Calculated properties

WMn2 (space group #227) | vdW-DF3-opt1 | density of states within about 0.2 eV of the Fermi energy 1.188 states/eV per atom
Mn6Bi2P (space group #189) | PBEsol (remark: doubtful: it relaxed to a cell whose proportions differ from the given one's by over 8%) | reflectivity R(λ = 589 nm) 58.74 % | index of refraction n for 589 nm light 3.023 | 589 nm extinction coefficient 3.623 | index of refraction n for 193 nm light 1.627 | 193 nm extinction coefficient 2.137
Ni3IrPt4 (space group #139) | SevenNet-l3i5 (machine-learned potential) | second-order elastic constant C44 116.0 GPa | Voigt-Reuss-Hill Poisson ratio ν_VRH 0.351 | polycrystalline longitudinal sound velocity 4.598 km s⁻¹ | transverse elastic wave velocity in the polycrystal 2.203 km s⁻¹ | Debye temperature derived from elastic moduli 306.8 K
BaP2O4H4 (space group #68), ε_[001] = +1%, uniaxial | BLYP+D3(BJ) (remark: doubtful: it relaxed to a cell whose proportions differ from the given one's by over 8%) | volume per atom 12.3 Å3/atom; vs experiment: unstrained BaP2O4H4 (Ccce): volume = 13.64 Å³/atom (296 K, diffraction)
ZnWS4 (space group #15) | HSE06 | calculated smallest direct gap 0.469 eV
CoIn2 (space group #225), in the PdIn2 lattice | PET-OMat-S (machine-learned potential) | shear modulus (VRH average) 22.01 GPa | Young's modulus E in the Hill approximation 56.18 GPa | second-order elastic constant C11 73.91 GPa | second-order elastic constant C12 25.77 GPa | second-order elastic constant C44 20.73 GPa | Voigt-Reuss-Hill Poisson ratio ν_VRH 0.276
Sr3Ga3Ge2TaO14 (space group #150), biaxially strained by +3% in the (0001) plane | r²SCAN+D3(BJ) | m_e* 0.42 m₀
AlNi7 (space group #10) | PBEsol | magnetic moment 0.32 μB per atom
AgAuI4 (space group #12) | r²SCAN+D3(BJ) | average of the 2 shortest interatomic distances from the I site 2.768 Å
MgRuO4 (space group #141) | SevenNet-l3i5 (machine-learned potential) | E_f -1.30 eV per atom
ScSe (space group #194), in the ScTe lattice | PET-OMat-S (machine-learned potential) | bulk modulus K 30 GPa
GaNF (space group #12) | rVV10 (remark: doubtful) | m_e* 1.60 m₀
Li3NbO4 (space group #121) | PBEsol+DMFT | calculated E_gap 6.30 eV
ScWMo4 (space group #12), ε_[001] = +1%, uniaxial | PBEsol | volume per atom 16.0 Å3/atom
EuPtAl2 (space group #166) | MACE-MPA-0 (machine-learned potential) | Debye temperature derived from elastic moduli 247.4 K
FeNi3 (space group #123), in the FePt3 lattice | PBEsol | mean nearest-neighbor separation 2.702 Å | average of the 12 shortest interatomic distances from the Ni site 2.724 Å